DFT results

According to r²SCAN, monoclinic Ti2PtSi2 (#12) has a volume of 15.1 Å³/atom.
According to rev-vdW-DF2, monoclinic ordered ZrW0.125Mo1.875O8 (#8) has a net magnetic moment of 0.00 μB/atom.
According to r2SCAN+rVV10, the (101) facet of orthorhombic ThWSi2 (#62) has a surface energy of 1.96 J/m2.
At the r²SCAN level, La31Y (Pm-3m) shows a bulk modulus of 23 GPa.
According to r²SCAN, UCoGa (P-62m) has a mean energy of a set of vacancies of 1.98 eV.
At the r²SCAN level, SrSiN2 (P21/c) shows a formation energy of -1.39 eV/atom.
At the r2SCAN+rVV10 level, cubic Ti2TcIr (#225) shows a density of 10.99 g/cm³, an energy above competing phases of -151 meV/atom, a cohesive energy of 6.95 eV/atom and a states at Fermi level of 0.21 per eV per atom.
At the r2SCAN+rVV10 level, the (10-1) facet of monoclinic PtGa3(NO2)4(NO3)16 (#5) (remark: perhaps lowered by a distortion) shows a surface energy of 0.22 J/m2.
According to HSE06, trigonal SrBi2O6 (#162) has a volume of 15.9 Å³/atom. As measured, it has a volume of 15.77 Å³/atom (diffraction).
According to r²SCAN, the (211) facet of tetragonal Sc2AgGe2 (#127) has a work function of 3.98 eV.
At the the study of adsorption in HSE06 (starting from r2SCAN+rVV10's structures) level, the (101) facet of tetragonal LaSnO (#129) shows an adsorption energy of H by HSE06 of -0.10 eV.
At the the study of a defect in HSE06 (with r2SCAN's lattice and size correction) level, I_{Zr} in triclinic Er4Zr3O12 (#2) (remark: 4f levels left out) shows a defect's donor level by HSE06, below the conduction-band bottom of 2.92 eV, a defect's acceptor level by HSE06, above the valence-band top of 2.96 eV and a defect's deepest level by HSE06, from the nearer band edge of 2.92 eV.
According to r²SCAN, v_{Cu}^0 in chalcopyrite CuInTe2 has a change of the net moment by a vacancy of 0.00 μB.
According to r²SCAN, Sc4Te5 (C2/m) has a density of 5.40 g/cm³, an energy above competing phases of 42 meV/atom, a cohesive energy of 4.45 eV/atom and a states at Fermi level of 0.53 per eV per atom.
According to r²SCAN, tetragonal Nb2CuSi2 (#127) has a bulk modulus of 185 GPa.
At the r²SCAN level, tetragonal Cd5OS4 (#119) shows an electronic permittivity by r2SCAN of 5.72.
According to r²SCAN, tetragonal Pd6SnBi2 (#107) has a formation energy of -0.35 eV/atom.
At the r²SCAN level, the (10-1) surface of Ta3Ni7 (P-1) (no spin) shows a surface energy of 2.60 J/m2.
According to r²SCAN, orthorhombic BaMn2O3 (#71) has a net magnetic moment of 0.00 μB/atom.
According to r²SCAN, orthorhombic HgNb2O6 (#60) has a shear modulus of 38 GPa and a Young's modulus of 103 GPa.
According to r²SCAN, trigonal Co2Al (#164) has a mean energy of a set of vacancies of 1.25 eV.
According to r²SCAN, monoclinic CoSi31B16P16 (#5) has a bulk modulus of 124 GPa.
According to derived from HSE06, and from the study of doping limits (r2SCAN, against HSE06's band edges), orthorhombic AgZnInTe3 (#20) has a span between the two doping limits of 0.78 eV.
According to PBEsol, ε-Cu3Sb (Pmmn) has a volume of 14.3 Å³/atom.